Mo2 S1 Se7 W2 (Cm) (+1.5% biaxial strain in the (100) plane) was studied in PBE+D3(BJ), where its V/N equals 20 Å3/atom. Hg1 Li1 Sb2 Sn1 (P-4m2) was studied in WC, where its V/N equals 30 Å3/atom. Within PBE, lead metagermanate (R3c) is found to have a V/N of 12 Å3/atom. Experimentally, PbGeO3 (R-3) has a volume of 17.08 Å³/atom (293 K, diffraction). Ga6 In2 Se5 Te3 (P3m1) was studied in PBE+D3(BJ), where its V/N equals 28 Å3/atom. Within MACE-MPA-0+D3(BJ) (machine-learned potential), S3 Sb4 Te3 (P2/m) is found to have a V/N of 28 Å3/atom. Within PBEsol, Ta4VN5 (P-6m2) is found to have a V/N of 10 Å3/atom. Within PBEsol, Pb2HfTaO6 (P4/mmm) (+0.5% biaxial strain in the (001) plane) is found to have a V/N of 14 Å3/atom. fcc titanium was studied in PBEsol, where its V/N equals 17 Å3/atom. Experiment gives Ti (P63/mmc) a volume of 17.64 Å³/atom (diffraction). Within PBE+D3(BJ), S7 Se1 Sn2 Ti2 (P3m1) (+2.4% uniaxial strain along [1-100]) is found to have a V/N of 21 Å3/atom. Cd1 Pb1 S1 Se1 (P63mc) was studied in LDA, where its V/N equals 27 Å3/atom. rutile tungsten dioxide was studied in LDA, where its V/N equals 11 Å3/atom. In the lab, WO2 (P21/c) shows a volume of 11.09 Å³/atom (diffraction). Within GFN1-xTB (tight binding), γ-Si3N4 (Fd-3m) (at 20 GPa) is found to have a V/N of 8 Å3/atom. As measured, Si3N4 (P63/m) at ambient pressure has a volume of 10.39 Å³/atom (200 K, diffraction). Within PBEsol, Sb2 Sn2 Te5 (P-1) (P-1 order with 39% unlike pairs) is found to have a V/N of 32 Å3/atom. Within r2SCAN+D4, InGa3Se2S2 (P3m1) (+3% uniaxial strain along [1-100]) is found to have a V/N of 25 Å3/atom. Hf2 Ir1 Si4 Ti1 (Pm) (-1.5% uniaxial strain along [010]) was studied in PET-OMAD-S (machine-learned potential), where its V/N equals 15 Å3/atom. Within MS2, Ge1 Sb1 Sc1 Te4 (F222) is found to have a V/N of 30 Å3/atom. Within SevenNet-l3i5 (machine-learned potential), cesium hafnium chloride (Fm-3m) is found to have a V/N of 34 Å3/atom. Within WC, Ag2 Li1 Sb1 (Fm-3m) is found to have a V/N of 18 Å3/atom. Within PBEsol, cesium platinide (P63/mmc) (remark: doubtful) is found to have a V/N of 35 Å3/atom. Cd1 O2 Zn1 (P3m1) (at 20 GPa) was studied in LDA, where its V/N equals 12 Å3/atom. Within PET-OMat-S (machine-learned potential), B1 Ga1 N3 Sc1 (P-3m1) is found to have a V/N of 11 Å3/atom. Ge1 O8 Si1 Zr2 (I-4) (+0.8% uniaxial strain along [100]) was studied in PBE, where its V/N equals 10 Å3/atom. wurtzite cadmium sulfide (-0.8% biaxial strain in the (0001) plane) was studied in Stillinger-Weber (force field), where its V/N equals 25 Å3/atom. Experiment gives unstrained CdS (P63mc) a volume of 25.12 Å³/atom (diffraction). gray selenium (Se) (+0.8% uniaxial strain along [11-20]) was studied in optB88-vdW, where its V/N equals 27 Å3/atom. As measured, unstrained Se (P3121) has a volume of 27.26 Å³/atom (diffraction). Al1 In1 N4 Sc2 (Pmmm) (at 5 GPa) was studied in LDA, where its V/N equals 10 Å3/atom. lanthanum aluminate (I4/mcm) (at 9 GPa) was studied in LDA, where its V/N equals 10 Å3/atom. In experiments on LaAlO3 (Pm-3m) at ambient pressure, the volume is 11.08 Å³/atom (diffraction). Within PET-MAD-S 1.6 (machine-learned potential), MgGeN2 (P3m1) (-0.5% biaxial strain in the (0001) plane) is found to have a V/N of 12 Å3/atom. Within rSCAN, zinc-blende SnGe is found to have a V/N of 29 Å3/atom. orthorhombic nickel germanide (-2.4% biaxial strain in the (100) plane) was studied in PET-OMat-S (machine-learned potential), where its V/N equals 13 Å3/atom. When unstrained NiGe (Pnma) is measured, the volume is 13.40 Å³/atom (diffraction). Within PBE, Hf6ZrN7 (C2/m) (+2.4% biaxial strain in the (001) plane) is found to have a V/N of 12 Å3/atom. Within GFN1-xTB (tight binding), Ga4 In1 N5 (R3m) is found to have a V/N of 14 Å3/atom. Pt6GaBi (P4/mmm) was studied in PBE, where its V/N equals 17 Å3/atom.